DFT results

According to PET-OMAD-S (machine-learned potential), Zr2MoRh (space group Fm-3m, no. 225) has a lowest optical phonon at the zone centre (negative if imaginary) of 165.9 cm⁻¹. At the vdW-DF2 level, RbLi2O3 (space group Imm2, no. 44) (remark: doubtful: the cell and its end members may not have kept one structure) shows an energy of mixing from RbO and LiO in the Immm structure of 93.46 meV/atom. According to PET-OMat-S (machine-learned potential), Zr2FeAl3 (space group R-3m) has a volume of 16.9 Å³ per atom. According to r2SCAN+D3(BJ)-ATM, CaCu4P2 (space group R-3m) (+0.5% biaxial strain in the (0001) plane) has a density of states within about 0.2 eV of the Fermi level of 0.178 states/eV per atom, an energy relative to the unstrained cell of 0.609 meV/atom and a mean in-plane stress, positive in tension of 1.267 GPa. At the vdW-DF2 level, Sr2Pt2InSi (space group P4mm, no. 99) shows an energy of formation of -0.69 eV per atom. At the WC level, NiAu2CuSn2 (space group Immm) (+2.25% uniaxial strain along [001]) shows a density of states within about 0.2 eV of the Fermi level of 0.430 states/eV per atom. According to HISS, Cd6Te5Se (space group Cm, no. 8) has a volume of 33.7 Å³ per atom. According to PET-MAD-S 1.6 (machine-learned potential), RbBaF3 (space group R3c, no. 161) (remark: without LO-TO splitting) has a top optical phonon of 355 cm⁻¹. According to PBEsol, ZnHgBi2As2 (space group Pm, no. 6) has a calculated band gap of 0.00 eV. According to LDA, KNa2Au3As2 (space group R-3m, no. 166) has an energy of formation of -0.39 eV per atom. At the AM05 level, Sc3InN4 (space group Pmmm, no. 47) (+1.2% (010) biaxial strain) shows a calculated band gap of 0.59 eV. At the r²SCAN level, Pb5CdS5Se (space group P3m1) (+1% uniaxial strain along [0001]) shows an energy relative to the unstrained cell of 0.453 meV/atom and a uniaxial stress, positive in tension of 0.570 GPa. When BiVO4 (C2/c) is measured, the highest zone-centre phonon is 831 cm⁻¹ (295 K, Raman scattering). According to PBEsol, tetragonal scheelite bismuth orthovanadate (remark: without LO-TO splitting) has a top optical phonon of 806 cm⁻¹. According to r2SCAN+SOC, Zr2Ge (space group I4/mcm) has a density of states within about 0.2 eV of the Fermi level of 0.437 states/eV per atom. According to mTASK, PbCdSTe (space group R3m) has a mean electron mass of 0.21 electron masses. When PbFeO3 (charge-ordered orthorhombic perovskite superstructure, Cmcm) is measured, the ordered moment is 3.8 μB (for Fe, 2 K, neutron powder diffraction). According to PBEsol, PbFeO3 (space group Pm-3m) has a density of states within about 0.2 eV of the Fermi level of 0.299 states/eV per atom, a spin polarisation near the Fermi level of -1.06 % and a largest spin moment on one atom of 2.715 μB. Measurements on InN (F-43m) find a highest zone-centre phonon of 457 cm⁻¹ (film, Raman scattering). According to PET-MAD-S 1.6 (machine-learned potential), wurtzite InN (space group P63mc) (-2.4% uniaxial strain along [11-20]) (remark: without LO-TO splitting) has a top optical phonon of 578 cm⁻¹. Measurements on Cd5SeTe4 (alloy, F-43m) find a band gap of 1.43 eV (photoluminescence). At the r2SCAN0 level, Cd5SeTe4 (space group R3m, no. 160) shows a calculated smallest direct gap of 2.123 eV. At the PBEsol level, HfTi3Ir4 (space group Imm2, no. 44) shows an energy of formation of -0.84 eV per atom. At the r²SCAN level, VPb2Cl6 (space group C2/m, no. 12) (remark: doubtful: it includes the strain energy of another functional's geometry) shows an energy of formation of -1.45 eV per atom. According to PBEsol, YRhTe (space group F-43m) has an elastic constant C44 of 47.35 GPa, a Poisson's ratio (Hill average) of 0.302, a longitudinal speed of sound in a polycrystal of 4.723 km/s, a transverse speed of sound in a polycrystal of 2.517 km/s and an elastic Debye temperature of 297.5 K. At the r²SCAN level, PtPdSi4 (space group P4/mmm, no. 123) (at 10 GPa) shows a density of states within about 0.2 eV of the Fermi level of 0.198 states/eV per atom. At the r²SCAN level, Ru2Ni2GeSi (space group P4mm, no. 99) (using the Pt2Ni2GeSi cell parameters) shows a density of states within about 0.2 eV of the Fermi level of 0.470 states/eV per atom, a spin polarisation near the Fermi level of -46.16 %, a largest spin moment on one atom of 1.196 μB, a Drude plasma energy (mean over directions) of 3.014 eV, a Drude plasma energy (in the basal plane) of 2.995 eV and a Drude plasma energy (along c) of 3.052 eV. At the PBEsol level, HgMg3Se3Te (space group P3m1) shows a lowest optical phonon at the zone centre (negative if imaginary) of 22.59 cm⁻¹. According to r²SCAN, MgScTiCSn (space group Pmmm) (+1.5% uniaxial strain along [010]) has a lattice constant a of 4.267 Å, a lattice constant b of 4.424 Å, a lattice constant c of 4.503 Å, a density of 4.842 g/cm³, a mean distance to the nearest neighbour of 2.361 Å and a shortest distance from Ti to its first shell of neighbours of 2.133 Å. At the r2SCAN+SOC level, YFeO3 (yttrium orthoferrite) (space group R-3c, no. 167) shows a net moment of 0.99 μB per atom. At the PBEsol level, W4Si3Ge5 (space group Imm2, no. 44) (at 5 GPa) (remark: without LO-TO splitting) shows a top optical phonon of 376 cm⁻¹. According to optB86b-vdW, Mg3Rh3Ge (space group R-3m, no. 166) has a volume of 16.1 Å³ per atom. At the r2SCAN+SOC level, ZrTiCu (space group I4mm, no. 107) shows a volume of 17.2 Å³ per atom. In the lab, unstrained Rb2SnCl6 (Fm-3m) shows an optical gap of 4.42 eV (powder, diffuse reflectance). At the evGW0@r2SCAN level, vacancy-ordered double perovskite Rb2SnCl6 (space group Fm-3m) (-1% uniaxial strain along [001]) shows a calculated smallest direct gap of 5.743 eV. According to r²SCAN, GaAl2N3 (space group I-4m2) (+1.6% uniaxial strain along [100]) has a lowest optical phonon at the zone centre (negative if imaginary) of 224.2 cm⁻¹, a mean lattice thermal conductivity at 300 K of 122.6 W/(m K), a lattice thermal conductivity across the c axis at 300 K of 143.3 W/(m K) and a mean lattice thermal conductivity at 300 K with a single isotope of each element of 128.3 W/(m K). According to HSE06, Sc3Ni2Zn (space group P4/mmm, no. 123) (-1.2% (100) biaxial strain) has a volume of 16.5 Å³ per atom.